DFT results

Compound; Symmetry; System; Functional; Remark; Result; experiment
W2MoSi6; C2/m; -; SevenNet-l3i5 (machine-learned potential); -; bulk modulus B0 215 GPa; -
Fe₃Sn; P6₃/mmc; ferromagnetic order; RPBE; -; magnetization M 1.72 μB/atom; Fe3Sn (P63/mmc): net moment = 1.7 μB/atom (at 2 K, by SQUID magnetometry, on a single crystal)
ordered In₀.₆Ga₀.₄Sb; Cm; -; r2SCAN; doubtful: the gap is so narrow that the bands may be crossed or inverted; calculated min. direct gap 0.055 eV; -
CdHgZn2S4; P3m1; P3m1 order with 30% unlike pairs; PBE; doubtful: it includes the strain energy of another functional's geometry; E_form -0.58 eV per atom; -
ScZnInO₄; R3m; under biaxial strain of +3% in the (0001) plane, other dimensions fixed; r²SCAN+rVV10; -; calculated band-gap energy 2.06 eV; -
rock-salt InN; Fm-3m; (001) in-plane biaxial strain of -1.5%; PBEsol; doubtful: the gap is so narrow that the bands may be crossed or inverted; calculated min. direct gap 0.896 eV; unstrained InN (wurtzite, P63mc): band gap = 0.7 eV (298 K, approximate)
WSSe; -; sheet; r2SCAN; -; "lattice parameter a 3.248 Å; mean distance to the closest neighbouring atom 2.455 Å; thickness excluding van der Waals radii 3.223 Å; minimum first-shell coordination distance d_min of W 2.418 Å; first-shell W bond distance (max.) 2.529 Å"; -
BSbO₄; I-4; -; LDA; -; calculated min. direct gap 3.066 eV; -
β-AuCd; -; (001) in-plane biaxial strain of +2.4%; PBEsol; doubtful: the k-mesh, or the interpolation on it, may be too coarse; "strain energy per atom 0.990 meV per atom; mean in-plane stress σ∥ (positive = tensile) 0.826 GPa"; -
ordered Hf₀.₅Zr₀.₅SSe; Pm; [010] axis strained by +2.4%, remaining dimensions unchanged; HSE06@PBE; -; calculated band-gap energy 1.35 eV; -
beta-TaNO; -; uniaxial strain ∥ [100]: +1.5%; LDA; -; "lattice parameter a 5.003 Å; b-axis length 4.983 Å; cell length c 5.141 Å; density 11.12 g/cm³; mean distance to the closest neighbouring atom 2.019 Å; minimum first-shell coordination distance d_min of O 2.007 Å"; TaNO (baddeleyite (monoclinic), P21/c): a = 4.967, b = 5.035, c = 5.183 Å (300 K, powder XRD, on the paper's own axes)
In3GaP4; P-43m; -1% uniaxial strain along [111]; PBEsol; -; calculated min. direct gap 0.745 eV; In0.75Ga0.25P (P63mc): band gap = 1.6 eV (nanostructure, 10 K, photoluminescence assigned to band-to-band emission)
In₄Al₂N₃As₃; Cm; cell parameters taken from In₄Al₂N₃P₃; PBE; -; average DOS within approximately ±0.4 eV of the Fermi level 0.164 states/eV per atom; -
MgZnAl4S8; F-43m; -; PBEsol; -; calculated min. direct gap 2.436 eV; -
Cs₆OCl₄; R-3c; uniaxial strain ∥ [11-20]: +0.8%; PBEsol; -; mean ε_trans -0.200 %; -
SiC; P3m1; -; LDA; -; calculated min. direct gap 2.520 eV; SiC (3C, F-43m): smallest direct gap = 6.0 eV (298 K)